crystal, symmetry, theory, result, measured
CaIrAl2, Cmcm, r2SCAN, real part of the relative permittivity at 633 nm -9.1; imaginary part of the relative permittivity at 633 nm 9.9, -
Ta10Al6B, No. 162, r2SCAN, average atomic basin volume of tantalum from Bader analysis 17.9 Å³; average atomic basin volume of aluminum from Bader analysis 14.1 Å³; average atomic basin volume of boron from Bader analysis 13.1 Å³, -
Ba2HgSbP, No. 11, r2SCAN+rVV10, 5p-projected electron count per Ba site in the occupied bands 6.0; occupied Ba 5p band center relative to the valence band maximum -13.65 eV; 5d-projected electron count per Hg site in the occupied bands 9.9; occupied Hg 5d band center relative to the valence band maximum -7.66 eV; 5s-projected electron count per Sb site in the occupied bands 1.8; occupied Sb 5s band center relative to the valence band maximum -9.00 eV, -
Sc2NiGa3, Cm, r2SCAN, stiffness coefficient c46 4.7 GPa, -
ZnN4H8Te, No. 4, r2SCAN+rVV10, formation energy -0.2 eV per atom, -
La2YPt2AgIn3, Amm2, r2SCAN, 5d-projected electron count per La site in the occupied bands 2.2; band center ε_5d − E_F of occupied La states -2.45 eV; 4f-projected electron count per La site in the occupied bands 0.2; band center ε_4f − E_F of occupied La states -1.83 eV; 4d-projected electron count per Y site in the occupied bands 1.9; band center ε_4d − E_F of occupied Y states -2.41 eV, -
Hf3Co2Ir, Cmmm, r2SCAN, unscreened plasma energy of the conduction electrons 4.03 eV; minimum unscreened plasma energy over polarizations 3.33 eV; lowest plasmon energy ħω_pl 16.27 eV; absorptance averaged over the solar spectrum in the opaque limit 50 %; T_vis of a 10 nm film 29 %; energy width ΔE of the hyperbolic window 0.00 eV, -
Mg2Pd3Bi2, No. 160, r2SCAN, 4d-projected electron count per Pd site in the occupied bands 9.5; band center ε_4d − E_F of occupied Pd states -3.18 eV; 6s-projected electron count per Bi site in the occupied bands 1.8; band center ε_6s − E_F of occupied Bi states -11.34 eV; 6p-projected electron count per Bi site in the occupied bands 3.8; band center ε_6p − E_F of occupied Bi states -3.51 eV, -
Sr3Au2In, No. 123, r2SCAN, interband ε_2 at 0.5 eV 50; interband ε_2 at 0.75 eV 36; interband ε_2 at 1 eV 18; interband ε_2 at 1.25 eV 15; interband ε_2 at 1.5 eV 9.3; interband ε_2 at 2 eV 6.4, -
C5H7N3O2S, No. 14, r2SCAN+rVV10, cell volume per atom 10 Å³/atom, "volume 10.78 Å³/atom (293 K, diffraction)"
LiClO4·H2O, No. 15, r2SCAN, r2SCAN band gap before spin-orbit correction 6.70 eV, -
AgPO3 (silver metaphosphate), No. 14, r2SCAN, m_e* 0.57 m_0, -